First-principles data

Within LDA, Li₃As (lithium arsenide) in Fm-3m is found to have a calculated Eg of 1.2 eV. ordered YRuGe₀.₅Si₀.₅ in Pmn2₁ (+1.5% uniaxial deformation along [100]) was studied in LDA, where its DOS near EF (about ±0.4 eV) equals 0.662 states/eV per atom. ordered Sc₀.₅Al₀.₅N in P4/mmm was studied in GGA-PBE, where its incompressibility equals 214 GPa. Experiment gives KI (Fm-3m) a C11 of 27.1 GPa (ultrasonic pulse technique), a C12 of 4.3 GPa (cubic, single crystal, 298 K) and a C44 of 3.69 GPa (rocksalt). Within SevenNet-0+D3(BJ) (machine-learned potential), KI in Fm-3m is found to have an elastic stiffness c11 of 28.05 GPa, an elastic stiffness c12 of -0.02 GPa and an elastic stiffness c44 of -2.89 GPa. Ge₂Si in I-4m2 was studied in GFN1-xTB (tight binding), where its hole eff. mass (directional harmonic avg.) equals 0.121 m_e. Within PET-OMat-S (machine-learned potential), AgCu3As4S4 in Pm (remark: without LO-TO splitting) is found to have a highest optical phonon frequency at Γ of 359 1/cm. When LaCuOSe (P4/nmm) is measured, the volume is 18.19 Å³/atom (diffraction). Within PET-OMAD-S+D3(BJ) (machine-learned potential), LaCuOSe (lanthanum copper oxyselenide) in P4/nmm (remark: doubtful: it relaxed to a cell whose proportions differ from the given one's by over 8%) is found to have a volume of 17 A^3/atom. Ru₂PtNiGe₄ in Pm (+1.6% equibiaxial strain in (001)) was studied in MACE-MPA-0+D3(BJ) (machine-learned potential), where its strain-induced change in total energy equals 5.543 meV per atom and its direction-averaged in-plane stress σip (positive for tension) equals 3.651 GPa. Within PET-OMat-S (machine-learned potential), RuCoNi₂Si₈ in P2/m is found to have a min. optical phonon freq. at Γ (imag. as negative) of 82.49 1/cm. Within GGA-PBEsol, Li₂NiAlO₄ in C2/m (+3% equibiaxial strain in (001)) is found to have a total magnetic moment per atom of 0.1 μB/atom. Ca₂Hg₂CS in P-6 was studied in GGA-PBE, where its formation energy equals -0.1 eV/atom. When KF (Fm-3m) is measured, the highest zone-centre phonon is 185.8 cm⁻¹. Within r²SCAN, B1 potassium fluoride (remark: without LO-TO splitting) is found to have a highest optical phonon frequency at Γ of 198 1/cm. VO₂ (vanadium dioxide) in P2₁/c (fixed HfO₂ cell) was studied in GGA-PBEsol, where its average nearest-neighbour interatomic distance equals 1.804 Å and its average of the 7 shortest interatomic distances from the V site equals 2.193 Å. CuPO₂H₂ in C2/m was studied in PBE+D4, where its hole eff. mass (directional harmonic avg.) equals 3.826 m_e. A nanosheet of TaMoS₄ (strained +1.5% along both in-plane axes) was studied in GGA-PBEsol, where its average nearest-neighbour interatomic distance equals 2.423 Å, its thickness d from the bottommost to the topmost atom equals 3.080 Å, its shortest S nearest-neighbour distance equals 2.418 Å and its d_max from S to its first coordination shell equals 2.461 Å. Experimentally, unstrained ZrOS (cubic, P213) has a density of 4.87 g/cm³. Within GGA-PBE, tetragonal ZrOS in P4/nmm (-1.5% biaxial strain in the (001) plane) is found to have a length of lattice vector a of 3.557 Å, a c-axis length of 6.469 Å, a calculated density of 5.650 g cm⁻³, an average nearest-neighbour interatomic distance of 2.379 Å, a shortest Zr nearest-neighbour distance of 2.187 Å and a d_max from Zr to its first coordination shell of 2.187 Å.